## MgCo<sub>4</sub>O<sub>5</sub> [No. 82]
rigid-ion Morse (force field) results
second-order elastic constant C<sub>44</sub>: 60.83 GPa

## NbAs [No. 109]
PBEsol results
second-order elastic constant C<sub>44</sub>: 75.92 GPa
Poisson's ratio (Hill): 0.282
longitudinal sound velocity v<sub>l</sub> (polycrystalline): 5.969 km s⁻¹
transverse sound velocity v<sub>t</sub> of the polycrystalline aggregate: 3.289 km s⁻¹
θ<sub>D</sub>^el: 421.4 K
observed: Debye temperature 450 K (Weyl semimetal phase, single crystal, calorimetric, thermal relaxation calorimetry)

## CdSnPAs [R3m]
PBE+D3(BJ) results
second-order elastic constant C<sub>44</sub>: 16.23 GPa

## Ta<sub>6</sub>HfSiC<sub>4</sub> [No. 187]
MACE-MPA-0 (machine-learned potential) results
second-order elastic constant C<sub>44</sub>: 60.13 GPa

## PbSi<sub>2</sub>Ge<sub>3</sub> [No. 156]
PET-OMat-S (machine-learned potential) results
second-order elastic constant C<sub>44</sub>: 27.68 GPa
Poisson's ratio (Hill): 0.268
longitudinal sound velocity v<sub>l</sub> (polycrystalline): 4.162 km s⁻¹
transverse sound velocity v<sub>t</sub> of the polycrystalline aggregate: 2.345 km s⁻¹
θ<sub>D</sub>^el: 264.5 K

## InGaNAs [No. 156]
PET-MAD-S 1.6 (machine-learned potential) results
second-order elastic constant C<sub>44</sub>: 30.39 GPa
Poisson's ratio (Hill): 0.376
empirical-model Hv: 3.208 GPa
longitudinal sound velocity v<sub>l</sub> (polycrystalline): 4.222 km s⁻¹
transverse sound velocity v<sub>t</sub> of the polycrystalline aggregate: 1.885 km s⁻¹
θ<sub>D</sub>^el: 237.3 K

## InGaAlAs<sub>3</sub> [No. 156]
MACE-MPA-0 (machine-learned potential) results
second-order elastic constant C<sub>44</sub>: 22.54 GPa
Poisson's ratio (Hill): 0.313
empirical-model Hv: 3.993 GPa
longitudinal sound velocity v<sub>l</sub> (polycrystalline): 4.525 km s⁻¹
transverse sound velocity v<sub>t</sub> of the polycrystalline aggregate: 2.359 km s⁻¹
θ<sub>D</sub>^el: 267.3 K

## MnNiC<sub>2</sub>O<sub>6</sub> [No. 148]
PET-OMat-S (machine-learned potential) results
second-order elastic constant C<sub>44</sub>: 43.90 GPa
Poisson's ratio (Hill): 0.290
longitudinal sound velocity v<sub>l</sub> (polycrystalline): 6.833 km s⁻¹
transverse sound velocity v<sub>t</sub> of the polycrystalline aggregate: 3.713 km s⁻¹
θ<sub>D</sub>^el: 571.9 K

## PdAuAg<sub>6</sub> [No. 123]
SevenNet-0 (machine-learned potential) results
second-order elastic constant C<sub>44</sub>: 23.62 GPa
Poisson's ratio (Hill): 0.417
longitudinal sound velocity v<sub>l</sub> (polycrystalline): 3.348 km s⁻¹
transverse sound velocity v<sub>t</sub> of the polycrystalline aggregate: 1.265 km s⁻¹
θ<sub>D</sub>^el: 163.9 K

## SrHg [Pm-3m]
PBE results
second-order elastic constant C<sub>44</sub>: 17.32 GPa
Poisson's ratio (Hill): 0.269
longitudinal sound velocity v<sub>l</sub> (polycrystalline): 2.548 km s⁻¹
transverse sound velocity v<sub>t</sub> of the polycrystalline aggregate: 1.433 km s⁻¹
θ<sub>D</sub>^el: 148.8 K

## ZrNb<sub>5</sub>CN<sub>5</sub> [No. 156]
PET-OMat-S (machine-learned potential) results
second-order elastic constant C<sub>44</sub>: 137.4 GPa
Poisson's ratio (Hill): 0.278
longitudinal sound velocity v<sub>l</sub> (polycrystalline): 7.995 km s⁻¹
transverse sound velocity v<sub>t</sub> of the polycrystalline aggregate: 4.435 km s⁻¹
θ<sub>D</sub>^el: 657.4 K

## Heusler LiIrGa<sub>2</sub>
PBEsol results
second-order elastic constant C<sub>44</sub>: 88.43 GPa
Poisson's ratio (Hill): 0.358

## SrSn<sub>2</sub>Si<sub>2</sub> [No. 164]
MACE-MPA-0 (machine-learned potential) results
second-order elastic constant C<sub>44</sub>: 24.57 GPa
Poisson's ratio (Hill): 0.401

## In<sub>2</sub>GaN<sub>3</sub> [No. 156]
PBEsol results
second-order elastic constant C<sub>44</sub>: 51.82 GPa

## CdZnS2 [P3m1], on the lattice of CdZnSe2
PET-OMat-S (machine-learned potential) results
second-order elastic constant C<sub>44</sub>: 19.49 GPa

## In<sub>3</sub>P<sub>2</sub>Sb [No. 156]
PET-OMAD-S (machine-learned potential) results
second-order elastic constant C<sub>44</sub>: 23.19 GPa
Poisson's ratio (Hill): 0.302
empirical-model Hv: 3.690 GPa
longitudinal sound velocity v<sub>l</sub> (polycrystalline): 4.079 km s⁻¹
transverse sound velocity v<sub>t</sub> of the polycrystalline aggregate: 2.172 km s⁻¹
θ<sub>D</sub>^el: 237.3 K